DFT-HSE06 run on bismuth indium sulfide BiInS₂ (space group P3m1) finished: calculated E_g = 1.6 eV
DFT-HSE06 run on thallium samarium dysprosium sulfide Tl₄SmDy₃S₈ (space group R3̄m) (remark: 4f levels left out) finished: calculated E_g = 2.0 eV
DFT-r2SCAN run on Er-Cu-Pb compound ErCuPb (space group P6₃mc) (remark: 4f levels left out) finished: calculated E_g = 0.0 eV
DFT-HSE06 run on lithium cobalt manganese chloride Li₂CoMnCl₆ (space group R3) finished: calculated E_g = 4.1 eV
DFT-HSE06 run on La2CoPtO6 (space group R-3) finished: calculated E_g = 3.3 eV
DFT-HSE06 run on silver manganese chloride Ag₃MnCl₆ (space group P2₁/c) finished: calculated E_g = 0.3 eV
DFT-r2SCAN run on LaCm(PO₄)₂ (space group I4̄m2) finished: calculated E_g = 4.7 eV
DFT-HSE06 run on BaSnF4 (space group Cmcm) finished: calculated E_g = 4.3 eV
GW (G₀W₀@r2SCAN) run on Ba₃Te₂O₉ (space group P6₃/mmc) finished: calculated E_g = 5.3 eV
DFT-HSE06 run on calcium platinum oxide CaPtO₃ (space group P6₃22) finished: calculated E_g = 3.8 eV
r2SCAN+rVV10 run on barium indium arsenide Ba₃InAs₃ (space group Cmce) finished: calculated E_g = 0.8 eV
DFT-HSE06 run on Mg₂(SeO₃)F₂ (space group Pnma) finished: calculated E_g = 6.8 eV
DFT-HSE06 run on Ni-Pd compound NiPd₅ (space group R32) finished: calculated E_g = 0.0 eV
DFT-HSE06 run on WMoSe₂S₂ (space group P3m1) finished: calculated E_g = 0.9 eV [measured: WMoSe2S2 (alloy, P63/mmc): optical gap = 1.74 eV (nanostructure, UV-Vis absorbance)]
DFT-HSE06 run on C₁₈H₂₈CuN₆O₁₀ (space group P1̄) finished: calculated E_g = 2.2 eV
DFT-HSE06 run on Mo₂NCl₈ (space group P2/c) finished: calculated E_g = 1.4 eV
DFT-HSE06 run on KAgBeBr4 (space group P21/m) finished: calculated E_g = 4.4 eV
DFT-HSE06 run on Ca₄Al₆PoO₁₂ (space group I4̄3m) finished: calculated E_g = 3.7 eV
r2SCAN+rVV10 run on C₁₄H₁₈Cl₂N₂Pd (space group P1̄) finished: calculated E_g = 2.7 eV
DFT-HSE06 run on thallium manganese selenide TlMnSe₂ (space group R3̄m) finished: calculated E_g = 0.0 eV
r2SCAN+rVV10 run on Rb₂LiPBr₆ (space group Fm3̄m) finished: calculated E_g = 2.1 eV
DFT-r2SCAN run on Sm(BH4)3 (space group Fm-3c) (remark: 4f levels left out) finished: calculated E_g = 5.0 eV
DFT-HSE06 run on rubidium thorium plutonium sulfide Rb₃ThPu₂S₆ (space group C2/m) finished: calculated E_g = 0.3 eV
DFT-r2SCAN run on Tl2BiNpO6 (space group Fm-3m) finished: calculated E_g = 0.5 eV
DFT-HSE06 run on argentous fluoride (space group I4/mmm) finished: calculated E_g = 1.1 eV [measured: AgF (phase not stated): band gap = 2.8 eV (single crystal, indirect)]
DFT-HSE06 run on cesium lanthanum cerium sulfide Cs₂La₂CeS₆ (space group C2/m) finished: calculated E_g = 2.5 eV
DFT-HSE06 run on CN₃SO₂F₃ (space group P2₁/c) finished: calculated E_g = 6.2 eV
DFT-r2SCAN run on Sc5Co2Pd (space group I4/mcm) finished: calculated E_g = 0.0 eV
DFT-r2SCAN run on Ag4In2Al (space group Cm) finished: calculated E_g = 0.0 eV
DFT-HSE06 run on TlOsH₂Br₈ (space group C2/m) finished: calculated E_g = 1.1 eV
DFT-HSE06 run on Ce4RhBr5 (space group C2/m) finished: calculated E_g = 0.0 eV
DFT-r2SCAN run on potassium barium protactinium oxide K₃Ba₂PaO₆ (space group C2/m) finished: calculated E_g = 3.8 eV